First-principles data

When α-germanium monoselenide is calculated with vdW-DF2, the unit cell dimension a is 11.970 Å, the b-axis lattice constant is 4.000 Å and the length of lattice vector c is 4.850 Å. In experiments on it, a = 10.842, b = 3.839, c = 4.395 Å (295 K, powder XRD, on the paper's own axes).

When RbCu<sub>2</sub>VS<sub>4</sub> (Ama2) is calculated with BLYP, the unit cell dimension a is 7.787 Å, the b-axis lattice constant is 19.217 Å and the length of lattice vector c is 5.553 Å. When RbCu2VS4 (Ama2) is measured, a = 7.382, b = 18.187, c = 5.413 Å (293 K, diffraction, on the paper's own axes).